DFT results

Q: What does GGA-PBEsol give for GaInPSb (space group P3m1) (+1.2% biaxial strain parallel to (0001)) (remark: without LO-TO splitting)?
A: The highest phonon wavenumber at q = 0 (without LO–TO splitting) is 323 cm-1.

Task: estimate the PET-OMAD-S (machine-learned potential) result for BeO (space group F-43m).
Answer: incompressibility 209 GPa
Measurements on BeO (P63mc) find a bulk modulus of 220 GPa (room temperature or extrapolated to static limit).

Task: estimate the GGA-PBE result for Ag₃Bi₂K₃ (space group P-6m2).
Answer: mean atomic volume 33.1 Å^3/atom

Q: What does GGA-PBE give for γ-O₂Te (uniaxial strain ε = +2.4% along [100])?
A: The conduction-band effective mass is 0.75 mₑ.

Task: estimate the GGA-PBEsol result for BrNbO₂ (space group P4/mmm).
Answer: calculated bandgap 0.80 eV

Q: What does PET-OMat-S (machine-learned potential) give for K₂NbO₆Ta (space group P4/mmm) (uniaxial strain ε = +1.5% along [100])?
A: The total energy per atom referenced to zero strain is 3.105 meV atom⁻¹ and the σ (uniaxial, tension positive) is 4.998 GPa.

Task: estimate the GGA-PBE result for tetragonal HfO₂ (-3.6% biaxial strain parallel to (001), zero out-of-plane strain).
Answer: calculated lowest direct band-gap energy E_dir 4.637 eV
As measured, unstrained HfO2 (monoclinic, P21/c) has a smallest direct gap of 5.61 eV (powder, 300 K, diffuse reflectance).

Q: What does LAK give for CrMo₂N₄V (space group P-3m1)?
A: The mean atomic volume is 9.5 Å^3/atom.